{"compound": "Al6P2AsSb3", "space_group": "P3m1", "method": "vdW-DF3-opt2", "formation energy per atom [eV per atom]": -0.32}
{"compound": "NaBHfO4", "space_group": "I-4, tetragonal", "method": "HISS", "calculated band-gap energy [eV]": 6.69}
{"compound": "NaRuF6", "space_group": "R-3, rhombohedral", "system": "+1% biaxial strain in the (0001) plane", "method": "MS1", "volume [Å³/atom]": 15.7}
{"compound": "molybdenum hemicarbide", "space_group": "R-3m, rhombohedral", "method": "DFT-LDA", "electronic density of states near the Fermi level (within about 0.2 eV) [states/eV per atom]": 0.540, "⟨v_F⟩ [10⁵ m/s]": 5.540}
{"compound": "BaCuAgVS4", "space_group": "C2, monoclinic", "method": "DFT (r2SCAN)", "formation energy per atom [eV per atom]": -1.09}
{"compound": "IBrCl2", "space_group": "P-1, triclinic", "method": "HSE06+D3", "calculated band-gap energy [eV]": 2.71}
{"compound": "MgPd5", "space_group": "Cmmm, orthorhombic", "system": "-1.2% biaxial strain in the (001) plane", "method": "PET-MAD-S 1.6 (machine-learned potential)", "lowest optical phonon frequency at Γ (imaginary shown as negative) [cm⁻¹]": 116.7}
{"compound": "Ta2Ge", "space_group": "I4/mmm, tetragonal", "system": "on the lattice of Ta2Sn", "method": "DFT (PBEsol)", "remark": "without LO-TO splitting", "maximum zone-center phonon frequency (no LO-TO splitting) [cm⁻¹]": 151}
{"compound": "Mg2SiGe2", "space_group": "Cm", "method": "DFT (r2SCAN)", "remark": "without LO-TO splitting", "maximum zone-center phonon frequency (no LO-TO splitting) [cm⁻¹]": 348}
{"compound": "KNaTe", "space_group": "P-62m, hexagonal", "method": "r2SCAN+D4", "hole eff. mass (directional harmonic avg.) [m₀]": 0.754}
{"compound": "barium calcium tungsten oxide", "space_group": "I4/m, tetragonal", "method": "RS-DDH", "calculated direct band gap [eV]": 4.839, "measured": "band gap = 3.6 eV (powder, diffuse reflectance)"}
{"compound": "Ta2CoIr3", "space_group": "R-3m, rhombohedral", "method": "hybrid DFT (HSE06)", "electronic density of states near the Fermi level (within about 0.2 eV) [states/eV per atom]": 0.940}